Calculated properties

Task: estimate the PET-OMAD-S (machine-learned potential) result for Y2GeSiO7 (C2/m) (uniaxial strain ∥ [100]: -2%).
Answer: mean atomic volume 13.4 Å³ per atom

Task: estimate the EAM (force field) result for FePtPd (Imm2).
Answer: mean atomic volume 13.5 Å³ per atom

Task: estimate the CHGNet 0.3.0 (machine-learned potential) result for TiSnO4 (R-3m).
Answer: mean atomic volume 10.4 Å³ per atom

Q: What does PBE+U give for Mg2Cr3AlO8 (C2/m)?
A: The mean atomic volume is 10.6 Å³ per atom.

Q: What does MACE-MPA-0 (machine-learned potential) give for yttrium orthovanadate (Cmmm) (under 7.5 GPa pressure)?
A: The mean atomic volume is 12.1 Å³ per atom.
When YVO4 (I41/amd) at ambient pressure is measured, the volume is 13.28 Å³/atom (diffraction).

Task: estimate the DFT (PBE) result for Al2Ga2SiO8 (C2/m).
Answer: mean atomic volume 10.3 Å³ per atom

Task: estimate the PBE+D3(BJ) result for TlGaSeTe (P-6m2) (-1.5% equibiaxial strain in (0001)).
Answer: mean atomic volume 29.6 Å³ per atom

Q: What does SevenNet-l3i5 (machine-learned potential) give for SnSi4Ge5 (Cm) (+4.5% uniaxial strain along [001])?
A: The mean atomic volume is 23.7 Å³ per atom.

Q: What does revPBE give for W2Ti2Si3Ge (Pmm2) (+2% biaxial strain in the (010) plane)?
A: The mean atomic volume is 15.6 Å³ per atom.

Task: estimate the PET-OMAD-S (machine-learned potential) result for ordered SrHf0.5Ti0.5O3 (P4/mmm) (under 6 GPa pressure).
Answer: mean atomic volume 12.3 Å³ per atom

Q: What does PBE+D3(BJ) give for 2H-CuInO2 (P63/mmc) (+3.6% biaxial strain in the (0001) plane)?
A: The mean atomic volume is 14.9 Å³ per atom.
Measurements on unstrained CuInO2 (R-3m) find a volume of 13.60 Å³/atom (diffraction).

Task: estimate the PET-MAD-S 1.6 (machine-learned potential) result for GeSc2Te4 (R-3m).
Answer: mean atomic volume 32.5 Å³ per atom